formula & symmetry & case & functional & result & measured \\
\hline
Bi$_{4}$Ba$_{8}$O$_{17}$ & Cm & - & r2SCAN with spin-orbit coupling & bandgap computed using r2SCAN with SOC 1.29 eV & - \\
Sn$_{2}$MnLu$_{2}$ & C2/m & (001) face & DFT (r2SCAN) & WF 3.88 eV & - \\
BaSiTe$_{3}$ & P-1 & - & hybrid DFT (HSE06) & calculated minimum direct band gap 1.56 eV; calculated fundamental gap including spin–orbit effects 1.42 eV & - \\
RuLa$_{2}$NaO$_{6}$ & P2$_{1}$/c & - & DFT (r2SCAN) & cell volume per atom 13.3 A^3/atom & volume 13.24 Å³/atom (diffraction) \\
Al$_{3}$Cr$_{4}$ & I4/mmm & - & DFT (r2SCAN) & shear modulus of elasticity 63 GPa; E-modulus 157 GPa & - \\
ZnBeGe2N4 & I-4 & - & DFT (r2SCAN) & formation energy from the elements -0.51 eV per atom & - \\
Fe$_{4}$Ba$_{4}$O$_{11}$ & P1 & - & hybrid DFT (HSE06) & calculated VBM–CBM gap 1.84 eV & - \\
Al4C2SeS & R3m & - & DFT (r2SCAN) & magnetic moment per atom 0.00 μB/atom & - \\
BaGdPd2P2 & P63/mmc & - & DFT (r2SCAN) & formation energy from the elements -1.23 eV per atom & - \\
Cr$_{2}$MoV$_{8}$ & C2/m & (42-3) face & DFT (r2SCAN) & WF 3.97 eV & - \\
Mg$_{2}$SeS & R-3m & - & DFT (r2SCAN) & cell volume per atom 19.0 A^3/atom & - \\
Bi3FeO6 & Cmc21 & - & DFT (r2SCAN) & density 8.43 g/cc; energy above the convex hull of competing phases 65 meV/atom; cohesive energy per atom 4.18 eV per atom & - \\